First-principles data

Pt₃Pd₇ in C2/m, (100) slab, 13.7 Å slab / PBEsol / work function φ: 5.1 eV
CdI2 in R-3m / HSE06+D3 / cell volume per atom: 37 Å^3/atom [observed: volume = 35.47 Å³/atom (diffraction)]
LaTiO₃ in C2/m / r2SCAN / cell volume per atom: 15 Å^3/atom [observed: LaTiO3 (Pm-3m): volume = 12.05 Å³/atom (diffraction)]
Sr₂CN₂ClBr in Cm / r2SCAN+D4 / formation energy: -1.8 eV atom⁻¹
RaGa₂SiSe₆ in P1, neutral Ga vacancy defect (site 1 of 2), cell size N_atoms = 30 / HSE06 / calculated largest energy gap near the Fermi level: 1.790 eV / calculated E_LUMO − E_HOMO: 0.000 eV
Pt₆Cu₅Sb, thin (001)-oriented layer, ~12 Å thick, indexed on the ordered crystal's axes, outermost Cu replaced by Au / vdW-DF-C09 / density of states within about 0.2 eV of the Fermi energy: 0.466 states/eV per atom
YRhBC in P4/nmm, neutral Rh vacancy defect, 32-atom supercell, elemental reference states / PET-OMAD-S (machine-learned potential) / defect formation enthalpy ΔH_f: 1.1 eV
2H-YCuO2 in P63/mmc, (11-20) surface, 5.3 Å film / LDA / electron affinity (EA): 2.4 eV